Calculations on the Ti-W compound Ti3W2 [R-3m] with DFT (r2SCAN) yield a computed band gap E_g of 0.00 eV. Calculations on hafnium bismuth antimonide (HfBi2Sb) [Cmc21] with DFT (PBEsol) yield a volume per atom of 25.9 A^3/atom. Calculations on Ruddlesden-Popper Sr2SnO4 [I4/mmm] (-3% uniaxial strain along [110], other dimensions held) with DFT (r2SCAN) yield a computed min. direct gap of 4.162 eV. Experiment gives unstrained Sr2SnO4 (Cmce) an optical gap of 4.6 eV (roughly, at an unstated temperature, by optical absorption). With WC, we obtain for rutile VO2 (up-down-up-down spin configuration) a net magnetization of 0.00 μB/atom.